Calculated properties

[r2SCAN meta-GGA] rhombohedral MgTiF6 (R-3, #148) (remark: without LO-TO splitting): highest Γ-point phonon frequency = 666 cm⁻¹
[r2SCAN meta-GGA] NaPbIrH6 (F-43m): formation energy per atom = -0.2 eV/atom
[mBEEF] tetragonal PbSi4C5 (I-4m2, #119) (remark: doubtful): m_h* (harmonic average over directions) = 0.570 m_e
[r2SCAN meta-GGA] cubic perovskite CsCdCl3: atomic volume = 29 A^3/atom; vs lab value: volume = 28.12 Å³/atom (diffraction)
[PET-MAD-S 1.6 (machine-learned potential)] monoclinic NaIn2GaI4 (P2/m, #10): atomic volume = 38 A^3/atom
[SevenNet-l3i5 (machine-learned potential)] tetragonal Pt2Co4AlGa5 (I4/mmm, #139): Voigt–Reuss–Hill shear modulus = 41.12 GPa, Young's modulus (Voigt–Reuss–Hill average) = 114.8 GPa, elastic stiffness c11 = 247.5 GPa, elastic stiffness c12 = 136.4 GPa, elastic stiffness c13 = 169.5 GPa, elastic stiffness c33 = 211.7 GPa
[HSE06 hybrid DFT] trigonal Al2TaC3 (P-3m1, #164), on the lattice of Zr2TaC3: calculated E_g = 0.0 eV
[GW (G₀W₀@PBEsol)] cubic BAs (F-43m), -2% uniaxial strain along [001]: calculated minimum direct energy gap = 3.876 eV; vs lab value: unstrained BAs (zinc blende, F-43m): smallest direct gap = 4.12 eV (300 K, spectroscopic ellipsometry)
[BEEF-vdW] In3Te2 (C2/m): atomic volume = 34 A^3/atom
[HSE06+BSE] hexagonal FrLaS2 (P63/mmc, #194) (remark: doubtful): binding energy of the lowest Q = 0 exciton = 0.438 eV, n at 589 nm including e–h interaction = 2.376
[SevenNet-l3i5 (machine-learned potential)] monoclinic LaIn2BiTe4 (P2/m, #10), +1.2% biaxial strain in the (001) plane (remark: without LO-TO splitting): highest Γ-point phonon frequency = 108 cm⁻¹
[HSE06 hybrid DFT] tetragonal Ta2V2WCr (P4mm, #99) (remark: without LO-TO splitting): highest Γ-point phonon frequency = 328 cm⁻¹
[r2SCAN meta-GGA] CuF3 (P6322), -3% biaxial strain in the (10-10) plane, other dimensions held: ⟨d_NN⟩ = 1.853 Å, d_min(F–first shell) = 1.849 Å, d_max from F to its first coordination shell = 1.867 Å
[DFT-LDA] tetragonal Sc3CoIn2 (P4/mmm, #123): magnetization M = 0.0 μ_B/atom
[DFT-LDA] tetragonal CaPd2PAs (I4mm, #107) (remark: doubtful: it includes the strain energy of another functional's geometry): formation energy per atom = -0.8 eV/atom
[MS2] monoclinic InGa2SbAs2 (Cm, #8) (remark: doubtful: it includes the strain energy of another functional's geometry): formation energy per atom = -0.2 eV/atom